Simulation summary

CsVBr3 [P63/mmc], (11-20) surface, 7.5 Å film by DFT (PBEsol) (remark: not the ground state) → maximum atom-resolved spin moment 2.441 Bohr magnetons
hcp Zn [P63/mmc], (0001) surface, 20.9 Å film by DFT (PBE) (remark: doubtful: it includes the strain energy of another functional's geometry) → E_surf 0.2 J m-2 [measured: surface energy 0.575 J/m² (hcp, single crystal, (0001) face, cleavage)]
TiAu, thin (110)-oriented layer, t ≈ 7 Å, outermost Au atoms replaced with Pt by DFT (LDA) → calculated E_g 0.0 eV
TiO2 [Pnma, orthorhombic] by MACE-MPA-0 (machine-learned potential) (remark: doubtful) → mean atomic volume 17 Å^3/atom [measured: TiO2 (P42/mnm): volume 10.39 Å³/atom (diffraction)]
Sc2Te3 [R-3m, rhombohedral], 2D sheet, 3-layer slab by DFT (LDA) → cleavage energy 0.2 J m-2
Ta2WCN2 [Amm2, orthorhombic] by DFT (PBEsol) → unit-cell edge length a 2.856 angstrom, cell parameter along the b axis 2.924 angstrom, unit-cell edge length c 15.17 angstrom, ρ_calc 15.36 g cm⁻³, mean NN distance 2.207 angstrom, shortest nearest-neighbor distance 2.202 angstrom
Ba2FeNbO6 [P4/mmm], neutral O vacancy (next to 2 Nb), 30-atom cell by HSEsol (remark: not the ground state) → total magnetic moment per cell 13.67 Bohr magnetons, maximum atom-resolved spin moment 3.889 Bohr magnetons
Mg2Zn3O5 (100) surface [C2/m, monoclinic], 10.2 Å thick by MACE-MPA-0+D3(BJ) (machine-learned potential) → E_surf 1.4 J m-2
chalcopyrite MgSiN2 (110) surface, 9.8 Å thick by DFT (PBEsol) → VBM depth below vacuum 5.4 eV
YSc5N6 [P2/m, monoclinic], Al substituting for Sc (AlSc) (site 1 of 3), 1 in every 10 substituted by DFT (LDA) → calculated E_LUMO − E_HOMO 0.000 eV
CoPtNi (100) surface [P4/nmm, tetragonal], 3.9 Å thick by DFT (PBEsol) → magnetic moment 1.0 μ_B/atom
WTe2, Mo substituting for W (MoW) in a sheet, 1 in every 12 substituted by SevenNet-0 (machine-learned potential) → substitutional energy -0.5 eV